| crystal | symmetry | case | method | remark | result | expt. |
|---|---|---|---|---|---|---|
| MoW2Ta3 | - | (100)-oriented film, slab thickness of about 8 Å, indexed in the ordered cell, W atoms nearest the surface replaced with Co | PBEsol | - | net magnetic moment 0.10 μB per atom | - |
| tetragonal RuV5Si2 | P-4m2, No. 115 | neutral Ru-site vacancy, simulation box of 32 atoms | HISS | - | density of states within about 0.4 eV of the Fermi level 0.410 states/eV per atom | - |
| Zr3Pd4P4 | Immm | neutral P vacancy (8-fold site), 33-atom cell, from the pure elements | PET-OMat-S (machine-learned potential) | - | formation energy 2.07 eV | - |
| cubic AlW4Se8 | F-43m, No. 216 | Br incorporated on the Se sublattice (4-fold site), on 1 of 16 sublattice sites | PBEsol | doubtful: the cells may differ in a second way, such as a distortion that only some of them made, so their differences needn't come from the stated change | density of states within about 0.4 eV of the Fermi level 0.465 states/eV per atom | - |
| MoMnGaC | P63mc | - | PBEsol+DMFT | - | largest lasting moment of a d shell in the paramagnet 1.721 μB; largest instantaneous moment of a d shell 2.496 μB | - |
| cubic Co7Cr | Fm-3m, No. 225 | - | r2SCAN | - | density of states within about 0.4 eV of the Fermi level 0.895 states/eV per atom; spin polarisation near the Fermi level -10.27 %; largest spin moment on one atom 2.048 μB | - |
| monoclinic Sn2NbS6 | C2/m, No. 12 | 2D form, 2-layer | r2SCAN+D3(BJ) | - | work function 5.78 eV | - |
| Ta7Ir6 | R-3m | W substituting for Ta (15-fold site), 1 in 28 | mBEEF | - | density of states within about 0.4 eV of the Fermi level 0.784 states/eV per atom | - |
| rhombohedral Al5GaInP7 | R3m, No. 160 | neutral P-site vacancy (site 4 of 7), simulation box of 42 atoms | EV93 | - | calculated gap between filled and empty levels 0.000 eV | - |
| Pt4S4Se3Te | Pm | Sb substituting for S (site 3 of 4), 1 in 8 | HSE06+D3(BJ) | - | substitution energy 0.32 eV | - |
| orthorhombic Zn4HgS4Se (010) surface | Imm2, No. 44 | t_film = 7.8 Å | HSE06 | - | electron affinity 3.79 eV | - |
| tetragonal AgZr2Sc2 (110) surface | I4/mmm, No. 139 | t_film = 4.5 Å | r2SCAN | - | mean distance to the nearest neighbour 2.876 Å; distance between the film's outermost nuclei 2.183 Å; shortest distance between two atoms 2.820 Å | - |
| cubic PtSbTe | P2_13, No. 198 | Bi incorporated on the Pt sublattice, on 1 of 8 sublattice sites | PBEsol | - | density of states within about 0.4 eV of the Fermi level 0.445 states/eV per atom | - |
| monoclinic LaBa5O6 | C2/m, No. 12 | neutral He interstitial, pure-element reservoirs, 36-atom supercell | PBEsol | - | formation energy 0.99 eV | - |
| CsCl-type RuV | - | - | PBEsol | - | lattice constant a 2.971 Å | a = 3 Å (diffraction) |
| tetragonal SnCuPd2 | P4/mmm, No. 123 | neutral Sn-on-Pd antisite, pure-element reservoirs, 32-atom supercell | SevenNet-0 (machine-learned potential) | - | formation energy 1.14 eV | - |
| orthorhombic Bi2Ti | Fddd, No. 70 | - | vdW-DF3-opt1 | - | density of states within about 0.4 eV of the Fermi level 0.621 states/eV per atom | - |
| AlRu4Ta2Ti | - | (110)-oriented film, slab thickness of about 9 Å | SOGGA | - | density of states within about 0.2 eV of the Fermi level 0.576 states/eV per atom | - |
| orthorhombic SnIn8Ca2 | Cmmm, No. 65 | - | HSE12s | - | density of states within about 0.4 eV of the Fermi level 0.433 states/eV per atom | - |
| triclinic Hg5CdO6 | P-1, No. 2 | - | PBEsol+D3 | - | mean electron effective mass 1.01 electron masses | - |
| monoclinic Zn8Pd4Y | C2/m, No. 12 | neutral Pd-site vacancy (site 2 of 2), simulation box of 26 atoms | SG4 | - | density of states within about 0.4 eV of the Fermi level 0.471 states/eV per atom | - |
| Y4Pd3Cu | Pmm2 | neutral Y vacancy (next to 2 Cu and 5 Pd), 32-atom cell, from the pure elements | r2SCAN | doubtful | formation energy 3.13 eV | - |
| cubic SnTi3 | Pm-3m, No. 221 | Lu incorporated on the Sn sublattice, on 1 of 8 sublattice sites | PBEsol+SOC | - | substitution energy 2.18 eV | - |
| Sn5Ge7 | P3m1 | B substituting for Ge (site 1 of 7), 1 in 21 | r2SCAN | doubtful | substitution energy 1.72 eV | - |
| AuY2Si2 | - | (100)-oriented film, thickness ≈ 10 Å, indices referred to the ordered cell | MS0 | - | work function 3.00 eV | - |
| cubic PdSbF6 (001) surface | Fm-3m, No. 225 | t_film = 8.3 Å | WC | doubtful: this method may have relaxed the cell to another structure than the given one | density of states within about 0.2 eV of the Fermi level 0.518 states/eV per atom | - |
| monoclinic Nb3TaHf4N8 | Pm, No. 6 | - | r2SCAN+SOC | - | density of states within about 0.4 eV of the Fermi level 0.249 states/eV per atom | - |
| tetragonal NbZrHf2N4 (100) surface | I-4m2, No. 119 | t_film = 4.5 Å | r2SCAN | - | mean distance to the nearest neighbour 2.184 Å; distance between the film's outermost nuclei 2.742 Å; shortest distance between two atoms 2.128 Å | - |
| trigonal TeAs2 | P-3m1, No. 164 | neutral As-site vacancy (site 1 of 3), simulation box of 63 atoms | r2SCAN+D3(BJ) | - | mean outward shift of the defect site's first shell of neighbours 0.242 Å; largest shift of a host atom 0.243 Å | - |
| tetragonal LiCsCl2 (100) surface | P4/nmm, No. 129 | t_film = 12.1 Å | MS2 | - | electron affinity 0.98 eV | - |
| Sc2Ni2Si | Immm | - | HSE06 | - | density of states within about 0.4 eV of the Fermi level 0.469 states/eV per atom | - |
| cubic AlTl2NaF6 | Fm-3m, No. 225 | - | HSEsol+SOC | - | calculated smallest direct gap 5.354 eV | - |